Calculated properties

formula, symmetry, case, functional, remark, top optical phonon [cm⁻¹], measured
Y3PS2, Immm, -, r2SCAN, without LO-TO splitting, 322, -
GaYAs2, P-4m2, -, PET-MAD-S 1.6 (machine-learned potential), without LO-TO splitting, 227, -
chalcopyrite copper gallium diselenide, I-42d, under biaxial strain of +0.75% in the (110) plane, PET-OMat-S+D3(BJ) (machine-learned potential), without LO-TO splitting, 242, unstrained CuGaSe2 (I-42d): highest zone-centre phonon = 257 cm⁻¹ (polarised infrared reflectivity)
HfTaS3Se, P3m1, -, r2SCAN+rVV10, without LO-TO splitting, 352, -
SnZnLi2S3Se, P1, -, r2SCAN, without LO-TO splitting, 371, -
CuTiHf, I4mm, uniaxial strain ε = -3% along [100], PBEsol, without LO-TO splitting, 249, -
Sn3TiS6Te2, P3m1, uniaxial strain ε = -4.5% along [11-20], rVV10, without LO-TO splitting, 337, -
ZrNi2As2, I4/mmm, -, MACE-MPA-0 (machine-learned potential), doubtful: it relaxed to a cell whose proportions differ from the given one's by over 8%; without LO-TO splitting, 252, -
MnFeCoSn, Pmmm, -, r2SCAN, doubtful; without LO-TO splitting, 266, -
In2ScNaCl6, R3, -, r2SCAN, without LO-TO splitting, 292, -
MnGe, P6/mmm, -, HISS, doubtful; without LO-TO splitting, 301, -
GaScN2, P2/m, under biaxial strain of -1.2% in the (100) plane, HSE06, without LO-TO splitting, 738, -
Mg2Hg4Se5S, Cm, +0.75% biaxial strain in the (100) plane, HSE06, without LO-TO splitting, 329, -
B4N2PAs, P3m1, -, GFN1-xTB (tight binding), without LO-TO splitting, 966, -
InCsCl2, R-3m, -, r2SCAN, without LO-TO splitting, 137, -
Sr2AlBiO6, I4/m, -, SevenNet-0 (machine-learned potential), without LO-TO splitting, 630, -